Computed values

MnAu9Cu2 (#123)
functional: OFR2
average DOS within approximately ±0.4 eV of the Fermi level: 0.346 states/eV per atom
DOS spin polarization near EF: -22.88 %
maximum local spin moment: 4.148 μB

paraelectric lithium niobate
functional: SevenNet-l3i5 (machine-learned potential)
G_Hill: 80.25 GPa
Hill-averaged Young's modulus: 202.6 GPa
second-order elastic constant C11: 254.3 GPa
second-order elastic constant C12: 77.85 GPa
second-order elastic constant C13: 97.89 GPa
second-order elastic constant C33: 224.6 GPa
experiment: LiNbO3 (R3c): Young's modulus 170 GPa; LiNbO3 (trigonal, R3c): shear modulus 66.2 GPa (single crystal, 293 K, Hill average of single-crystal constants, adiabatic, resonance)

CoNi2Pd2 (#139)
functional: EAM (force field)
second-order elastic constant C44: 81.34 GPa
Poisson's ratio (Hill): 0.354
aggregate compressional wave velocity VP: 4.770 km s⁻¹
transverse elastic wave velocity in the polycrystal: 2.269 km s⁻¹
Debye temperature from elastic wave velocities: 325.9 K

Y6FeO12 (#148)
functional: r²SCAN
volume: 13.1 Å^3/atom

phosphorus (#139)
functional: HSE06+D3(BJ)
volume: 14.4 Å^3/atom
experiment: P (Cmce): volume 19.03 Å³/atom (293 K, diffraction)

Rb2CaSe2O8 (R-3m), -1.5% biaxial strain in the (0001) plane
functional: PBEsol
volume: 15.2 Å^3/atom

PbZn2O3 (#71), at a pressure of 2.5 GPa
functional: r²SCAN
CBM effective mass: 0.86 mₑ

CrPt6In (P4/mmm)
functional: optB88-vdW
average DOS within approximately ±0.2 eV of the Fermi level: 1.096 states/eV per atom
DOS spin polarization near EF: 45.69 %
maximum local spin moment: 2.506 μB

TiSi (P213)
functional: r²SCAN
average DOS within approximately ±0.2 eV of the Fermi level: 0.867 states/eV per atom

Ir3PtNi2 (P3m1)
functional: SevenNet-l3i5 (machine-learned potential)
lowest zone-centre optic mode frequency (negative when imaginary): 42.76 cm⁻¹

SrOs2O6 (#193)
functional: SCAN
volume: 14.0 Å^3/atom

ReCu2Zn (#123)
functional: PBEsol
Debye temperature from elastic wave velocities: 313.1 K

CaZr2Mo (#123)
functional: r²SCAN
volume: 25.4 Å^3/atom

IrCu5 (#155)
functional: r²SCAN+rVV10
theoretical electronic band gap: 0.00 eV

BaZn3Si (#129)
functional: LDA
remark: doubtful: it includes the strain energy of another functional's geometry
heat of formation: -0.17 eV atom⁻¹

Rb2PbSe2 (Ibam), on the lattice of Rb2PbTe2
functional: HSE06
theoretical minimum direct energy gap: 2.127 eV
harmonic average of the effective mass of holes over crystal directions: 2.339 mₑ

AlGaN2 (P-3m1)
functional: optPBE-vdW
volume: 9.1 Å^3/atom

NbNiCo2 (#123)
functional: PET-OMat-S (machine-learned potential)
heat of formation: -0.19 eV atom⁻¹

Ag7Al3 (#12), shear strain of +1.5% between the [001] and [010] directions
functional: PBEsol
strain energy Es: 0.711 meV/atom
shear stress σs: 0.933 GPa

CdPb4Se5 (I4/mmm), +2% biaxial strain in the (110) plane, other dimensions held
functional: PBEsol
remark: doubtful: the gap is so narrow that the bands may be inverted
CBM effective mass: 0.21 mₑ

silver(III) oxide (#43)
functional: HSE06
theoretical minimum direct energy gap: 2.080 eV

RuPt (#123)
functional: r²SCAN-L
average DOS within approximately ±0.2 eV of the Fermi level: 1.465 states/eV per atom
average vF: 4.467 10⁵ m/s

Ca2CrO3Br (#129)
functional: HSE12
remark: not the ground state
CBM effective mass: 1.89 mₑ

CeY3Rh4P4 (#5), (001) biaxial strain, ε = +1%
functional: PBEsol
strain energy Es: 2.449 meV/atom
average of the two in-plane principal stresses (tension taken as positive): 2.178 GPa